Simulation summary

[GLLB-SC] wurtzite GaN (space group P63mc), (11-20) surface, 14.3 Å film: computed smallest direct gap = 3.351 eV [observed: bulk GaN (wurtzite, P63mc): band gap = 3.51 eV (2 K)]
[PBEsol] O4SiZr (space group I-4m2): computed smallest direct gap = 3.494 eV
[HSE03] GeSb2SeTe3 (space group R3m), two-dimensional structure, 1 layer: computed smallest direct gap = 0.449 eV
[PBE0@PBE] Al2AsP(11-20) (space group R3m), 7.9 Å film: computed smallest direct gap = 2.907 eV